Q: What does MACE-MPA-0 (machine-learned potential) give for HgZnTe2 in R3m (+3.6% biaxial strain in the (11-20) plane)?
A: The lowest optical phonon frequency at Γ (imaginary shown as negative) is 33.89 1/cm.

Q: What does PBE give for C15 LaAl2?
A: The V/N is 22.5 A^3/atom.

Task: estimate the PBE result for LaCo2GeSi in P4/nmm.
Answer: lattice parameter a 4.153 Å and unit-cell parameter c 9.545 Å

Task: estimate the PET-MAD-S 1.6 (machine-learned potential) result for GaSb in Cmcm.
Answer: V/N 23.3 A^3/atom

Q: What does HSE06@PBE give for Zn4S3Se in P3m1 (+1.5% biaxial strain in the (11-20) plane, other dimensions held)?
A: The calculated minimum direct band gap is 2.525 eV.

Q: What does PBE give for Cd2VAsO7 in C2/m (C2/m order with 100% unlike pairs) (remark: doubtful: it includes the strain energy of another functional's geometry)?
A: The ΔE relative to the Cm configuration is -0.606 meV per atom.

Task: estimate the PBE+D3(BJ) result for HfZrF8 in P2.
Answer: formation energy from the elements -3.67 eV per atom

Task: estimate the r2SCAN result for Nb2Ru4CuAl3 in Amm2.
Answer: electronic DOS in a window of about ±0.2 eV centered on the Fermi energy 0.483 states/eV per atom

Q: What does PET-OMAD-S (machine-learned potential) give for zinc-blende GeC in F-43m (+3.6% uniaxial strain along [111], other dimensions held)?
A: The lowest optical phonon frequency at Γ (imaginary shown as negative) is 605.9 1/cm.

Q: What does PBE give for Ga2NP in P-4m2?
A: The bulk elastic modulus is 106 GPa.

Q: What does PBE give for Ga3PAs2 in P3m1 (at 6 GPa)?
A: The volumetric strain is -7.362 %.

Experiment gives HfGeO4 (I41/a) a volume of 10.34 Å³/atom (diffraction).
Task: estimate the MACE-MPA-0 (machine-learned potential) result for HfGeO4 in Pnc2 (remark: doubtful: it relaxed to a cell whose proportions differ from the given one's by over 8%).
Answer: V/N 10.4 A^3/atom

Task: estimate the Tersoff (force field) result for CSi3 in P3m1 (+1% biaxial strain in the (0001) plane).
Answer: E_strain 1.522 meV per atom and mean in-plane stress σ∥ (positive = tensile) 1.693 GPa

Task: estimate the SevenNet-0 (machine-learned potential) result for Zr6PdZn in Pm-3.
Answer: lowest optical phonon frequency at Γ (imaginary shown as negative) 45.67 1/cm

Q: What does PBEsol give for HgZnOS in P3m1?
A: The calculated band gap is 0.00 eV.

Task: estimate the PBE+D3 result for LuNaSSe in I41md (+1.5% uniaxial strain along [110]).
Answer: V/N 22.4 A^3/atom

Q: What does r2SCAN+D3(BJ) give for Sb8Se3Te in P3m1 (on the lattice of Bi8Se3Te)?
A: The mean nearest-neighbour distance is 2.931 Å and the average Sb-site bond length (6 nearest neighbors) is 3.183 Å.

Q: What does r2SCAN give for RbInNi2F10 in Pmma?
A: The magnetization M is 0.00 Bohr magnetons per atom.

Task: estimate the r2SCAN+D3(BJ) result for Bi5SbSe2Te7 in P3m1.
Answer: lattice parameter a 4.317 Å, unit-cell parameter c 30.82 Å, density 7.403 g/cm³, mean nearest-neighbour distance 3.043 Å, shortest Se–X distance (X in the first shell) 2.892 Å and distance from selenium to the furthest atom in its first coordination sphere 3.106 Å

Task: estimate the PBEsol result for Th2CoN3 in Immm.
Answer: electronic DOS in a window of about ±0.4 eV centered on the Fermi energy 0.406 states/eV per atom

Experimentally, CdTe (wurtzite, P63mc) has a band gap of 1.53 eV (nanostructure, micro-photoluminescence).
Task: estimate the HSE06 result for wurtzite CdTe in P63mc.
Answer: calculated band gap 1.22 eV

Q: What does HSE06@PBE give for AsI3 in R-3?
A: The calculated minimum direct band gap is 2.925 eV.

Task: estimate the r2SCAN result for Zr3TiO6Se2 in Pm (at 3 GPa) (remark: doubtful).
Answer: hole conductivity effective mass (directional harmonic mean) 0.607 m0

Task: estimate the PBE result for YCo3Ga2 in P6/mmm.
Answer: largest on-site spin moment 0.840 μ_B